Simulation summary

Compound; Symmetry; System; Method; Remark; Result; experiment
As2O5; P212121; -; r2SCAN+D4; -; ΔE_f -1.3 eV per atom; formation enthalpy = -217.9 kcal/mol (291 K)
alpha-NiS; -; -; RPBE; -; "lattice constant a 3.494 Å; c 5.307 Å"; a = 3.43, c = 5.34 Å (NiAs type)
CuCd(SeO3)2; P21/c; -; revPBE; it relaxed far from the starting structure; "lattice constant a 7.373 Å; b 12.700 Å; c 7.593 Å; angle between the a and c axes 96.14 °"; -
zircon-type LuPO4; -; -; r2SCAN+D3; -; ΔE_f -3.3 eV per atom; formation enthalpy = -1956 kJ/mol (powder, 298.15 K, oxide-melt solution calorimetry)
monoclinic CuF2; P21/c; -; HSE; -; theoretical band-gap energy 4.8 eV; -
cubic Laves phase LaRh2; -; -; GGA-PBEsol; -; lattice constant a 7.579 Å; a = 7.64 Å (C15 Cu2Mg type)
Heusler Ru2HfSn; -; -; GGA-PBEsol; -; lattice constant a 6.371 Å; -
RbClO3; R3m; -; r²SCAN; -; highest phonon frequency as q → 0 including the nonanalytic term 1009 cm^-1; -
Ni2Si; Pnma; -; LDA; -; "elastic stiffness coefficient c33 382 GPa; elastic stiffness coefficient c44 62.9 GPa; elastic stiffness coefficient c66 74.1 GPa"; -
beta-brass (CuZn); Pm-3m; -; rev-vdW-DF2; -; "elastic stiffness coefficient c33 128 GPa; elastic stiffness coefficient c44 83.3 GPa; elastic stiffness coefficient c66 83.3 GPa"; C44 = 82.4 GPa (298 K, adiabatic)
Pb5S2I6; C2/m; on the r2SCAN+rVV10 structure; an optimally tuned hybrid with spin-orbit coupling; -; theoretical band-gap energy 2.4 eV; band gap = 1.73 eV (diffuse reflectance)
antifluorite K2Se; -; -; GGA-PBE; -; ΔE_f -1.1 eV per atom; formation enthalpy = -394 kJ/mol, or -1.36 eV/atom (298 K, thermochemical tables)
cubic perovskite KNbO3; -; -; LDA; -; "effective isotropic shear modulus μ 125 GPa; isotropic Young's modulus 312 GPa; ν (polycrystalline) 0.246; elastic stiffness coefficient c11 454 GPa; elastic stiffness coefficient c12 81.2 GPa; elastic stiffness coefficient c13 81.2 GPa"; C11 = 255 GPa (cubic perovskite), C12 = 80 GPa (cubic perovskite)
Ag4V2O7; Pbca; -; r2SCAN+rVV10; -; "lattice constant a 10.867 Å; b 13.582 Å; c 18.533 Å"; -
Na2SO4-V; -; -; BLYP; -; "lattice constant a 5.975 Å; b 10.085 Å; c 12.533 Å"; a = 5.868, b = 9.829, c = 12.302 Å (diffraction, on the paper's own axes)
bütschliite K2Ca(CO3)2; -; -; HSE; -; K_0 45 GPa; bulk modulus = 48.8 GPa (single crystal, 298 K, single-crystal synchrotron XRD in helium to 6 GPa)
hexagonal YSi2; -; -; vdW-DF3-opt2; -; ΔE_f -0.6 eV per atom; -
VOCl; Pmmn; -; RPBE; it relaxed far from the starting structure; spin moment at the V site 1.54 μ_B; ordered moment = 1.48 μB (orthorhombic, for V, 4 K)
Zn2MoO4(SeO3); P21; on the r2SCAN structure; DD-RSH-CAM with spin-orbit coupling; -; theoretical minimum direct band gap 6.91 eV; -
orthorhombic CaSnO3; -; -; GGA-PBEsol; -; volume per atom 12 A^3/atom; volume = 12.42 Å³/atom (diffraction)
MnGeP2; I-42d; -; BEEF-vdW; -; spin moment at the Mn site 3.71 μ_B; -
Heusler Pd2TiIn; -; -; r2SCAN0; -; magnetic moment per atom 0.3 μB per atom; -
L12 TmPt3; -; -; rev-vdW-DF2; -; volume per atom 17 A^3/atom; volume = 16.48 Å³/atom (diffraction)
columbite-type NiNb2O6; -; -; r2SCAN+rVV10; -; volume per atom 11 A^3/atom; volume = 11.09 Å³/atom (diffraction)
luberoite (Pt5Se4); -; -; r2SCAN-L; -; ΔE_f -0.3 eV per atom; formation enthalpy = -63.4 kcal/mol, or -0.305 eV/atom (298 K)
double hexagonal close-packed La; -; -; r²SCAN; -; volume per atom 37 A^3/atom; volume = 37.42 Å³/atom (diffraction)
joegoldsteinite (MnCr2S4); -; -; GGA-PBE; -; magnetic moment per atom 0.1 μB per atom; saturation moment per atom = 0.1757 μB (single crystal, 1.8 K, SQUID magnetometry)
rock-salt TmAs; Fm-3m; -; HSEsol; -; volume per atom 23 A^3/atom; volume = 23.28 Å³/atom (diffraction)
stannite-type Cu2CdSnSe4; -; -; HSE; -; theoretical band-gap energy 0.7 eV; band gap = 0.96 eV (tetragonal)
AgBiP2S6; P-1; on the r2SCAN+rVV10 structure; G0W0 from r2SCAN; -; theoretical band-gap energy 2.1 eV; band gap = 1.7 eV (powder, 295 K, diffuse reflectance)
cubic perovskite CsSnCl3; -; on the r2SCAN+rVV10 structure; DD-r2SCANH with spin-orbit coupling; -; theoretical band-gap energy 1.1 eV; band gap = 2.83 eV (cubic perovskite, powder, 300 K, UV-visible diffuse reflectance)
NbFeSb; F-43m; -; r2SCAN+D3; -; "longitudinal sound velocity 5.94 km/s; transverse sound velocity v_t 3.25 km/s; Debye temperature T_D 417 K"; Debye temperature = 375 K (polycrystal, calorimetric, C/T vs T² fit below 11 K)